Benchmark for Mo2Ga2C (P63/mmc)

Band gap. Calculations give 0.00 eV with rSCAN, 0.00 eV with AM05, 0.00 eV with LDA+SOC, 0.00 eV with WC, 0.00 eV with r2SCAN+rVV10+SOC, 0.00 eV with r2SCAN, 0.00 eV with LDA, 0.00 eV with rev-vdW-DF2, 0.00 eV with PBEsol, 0.00 eV with optPBE-vdW, 0.00 eV with HSE06, 0.00 eV with BEEF-vdW, 0.00 eV with PBEsol+DMFT and 0.00 eV with MN12-SX. Measurements give 0 eV (metallic, no gap).

Lattice constant c. Calculations give 17.99 Å with r2SCAN. In the lab it is 18.11 Å and 18.081 Å.